Calculated properties

1. ε-FeSi in P213: PET-OMATPES (a learned potential that was trained on r²SCAN), at its own relaxed structure and not DFT's enthalpy of formation -0.28 eV per atom [experiment: formation enthalpy -19 kcal/mol, or -0.412 eV/atom (298 K)]
2. hexagonal CaTa4O11 in #182: revPBE+D3 enthalpy of formation -2.83 eV per atom
3. tetragonal spinel Mn3O4: HSEsol highest Γ-point phonon frequency including LO-TO splitting 734 cm^-1
4. orthorhombic SbO2 in #33: optB86b-vdW enthalpy of formation -1.47 eV per atom [experiment: formation enthalpy -907.5 kJ/mol for Sb2O4 (cervantite, 298.15 K)]
5. alpha-Bi2Mo3O12, on the r2SCAN structure: HISS computed energy band gap 4.18 eV [experiment: band gap 2.88 eV]
6. C15 NbCr2 in Fd-3m: r²SCAN0 lattice parameter along the a axis 7.296 Å [experiment: a = 6.991 Å (C15)]
7. paraelectric SbSI: PBE+D3 enthalpy of formation -0.36 eV per atom [experiment: SbSI (phase not stated): formation enthalpy -25.4 kcal/mol, or -0.367 eV/atom (vapour pressure measurement)]
8. Heusler Ni2MnSn: vdW-DF3-opt2 enthalpy of formation -0.15 eV per atom [experiment: formation enthalpy -119 kJ/mol (give or take 0.03, by high-temperature direct reaction calorimetry)]
9. Co2MnGe in Fm-3m: rVV10 enthalpy of formation -0.19 eV per atom [experiment: formation enthalpy -126.4 kJ/mol (powder, 298 K, high-temperature direct synthesis calorimetry)]
10. rutile MgF2 in P42/mnm, on the r2SCAN structure: RPA bulk modulus K 102 GPa [experiment: bulk modulus 101.6 GPa (rutile, isothermal, ultrasonic)]
11. antifluorite Na2Se in Fm-3m: OFR2 enthalpy of formation -1.12 eV per atom [experiment: formation enthalpy -343.2 kJ/mol]
12. orthorhombic CoP in #62: rVV10 net magnetic moment μ 0.00 Bohr magnetons per atom
13. Co2Al5 in P63/mmc: PBE0 enthalpy of formation -0.33 eV per atom [experiment: formation enthalpy -294 kJ/mol, or -0.435 eV/atom (ε)]
14. Li2PbGeS4 in I-42m, on the r2SCAN structure: G₀W₀@r²SCAN computed Eg (direct) 3.58 eV
15. Li2BeF4 in R-3: BEEF-vdW lattice parameter along the a axis 13.570 Å, unit-cell edge length c 9.066 Å [experiment: a = 13.281, c = 8.888 Å (X-ray diffraction)]
16. rhombohedral KBiSe2 in #166: r²SCANh enthalpy of formation -0.92 eV per atom
17. cubic Fe3O4: DFT-PBEsol computed energy band gap 0.00 eV
18. C15 LaRu2 in Fd-3m: optB86b-vdW enthalpy of formation -0.10 eV per atom
19. CsYTe3O8 in R-3: DFT-HSE06 volume per atom 17.5 Å³/atom [experiment: volume 17.48 Å³/atom (298 K, diffraction)]
20. karrooite (MgTi2O5) in #63: r²SCAN+rVV10 polycrystalline shear modulus G 79.4 GPa, isotropic modulus of elasticity E 208 GPa, isotropic Poisson's ratio 0.309, C11 337 GPa, C12 162 GPa, C13 114 GPa [experiment: Young's modulus 250 GPa (298 K)]
21. distorted inverse spinel LiCuVO4: r²SCAN+rVV10 lattice parameter along the a axis 5.630 Å, cell length b 5.727 Å, unit-cell edge length c 8.666 Å [experiment: a = 5.648, b = 5.786, c = 8.694 Å (single crystal, 1.6 K, single-crystal neutron diffraction, on the paper's own axes)]
22. monoclinic Pb2NbO2(SeO3)2Cl in #4: rVV10 enthalpy of formation -1.58 eV per atom
23. n = 2 Ruddlesden–Popper Sr3Ti2O7: BEEF-vdW lattice parameter along the a axis 3.945 Å, unit-cell edge length c 20.566 Å [experiment: a = 3.9, c = 20.4 Å (Ruddlesden-Popper)]
24. hcp Gd in P63/mmc: DFT-PBEsol (remark: in its own antiferromagnetic order) net magnetic moment μ 0.00 Bohr magnetons per atom [experiment: saturation moment per atom 7.55 μB (literature value for single crystal)]